Calculated properties

| formula | space group | system | functional | calculated E$_{g}$ [eV] | measured |
|---|---|---|---|---|---|
| Nb3SnGe5 | C2 | on the lattice of V3SnGe5 | hybrid DFT (HSE06) | 0.00 | - |
| BiS$_{5}$SbSn$_{2}$ | No. 36 | - | r²SCAN0 | 1.28 | - |
| F$_{6}$Fr$_{2}$Ni | No. 225 | under biaxial strain of +1.5% in the (001) plane, other dimensions fixed | hybrid DFT (HSE06) | 4.52 | - |
| IrNbV$_{4}$ | No. 216 | - | optPBE-vdW | 0.00 | - |
| Si3Ge4 | C2/m | at 4 GPa | hybrid DFT (HSE06) | 1.04 | - |
| Mo$_{2}$S$_{6}$V | No. 12 | - | hybrid DFT (HSE06) | 0.00 | - |
| alpha-CuGaO$_{2}$ | - | sheared by +1.12% between the [1-100] and [0001] axes | B3LYP | 2.85 | unstrained CuGaO2 (R-3m): band gap 2.55 eV (powder, optical absorption) |
| ordered GaSe$_{0.5}$S$_{0.5}$ | No. 160 | R3m ordering, 50% unlike pairs | GLLB-SC | 2.26 | - |
| CFe$_{2}$Ge$_{2}$LaY | No. 8 | - | DFT-PBEsol | 0.00 | - |
| Mo$_{4}$V$_{9}$ | No. 166 | - | DFT-PBEsol | 0.00 | - |
| C$_{27}$H$_{22}$N$_{2}$O | No. 2 | - | rVV10 | 1.85 | - |
| BeGe$_{2}$N$_{4}$Zn | No. 40 | - | LAK | 2.57 | - |
| O$_{4}$Pb$_{3}$ | No. 55 | biaxially strained by +0.5% in the (001) plane | HSE12s | 2.09 | unstrained O4Pb3 (P42/mbc): band gap 2.1 eV (diffuse reflectance spectroscopy) |
| CdHg$_{4}$MgS$_{6}$ | No. 8 | uniaxial strain ε = +1.6% along [100] | GLLB-SC | 1.28 | - |
| In2B2Al3As7 | R3m | -3% biaxial strain in the (0001) plane | LAK | 0.00 | - |
| Sb$_{2}$Se$_{2}$Te | No. 160 | sheared by +0.75% between the [11-20] and [1-100] axes | B1WC | 0.85 | - |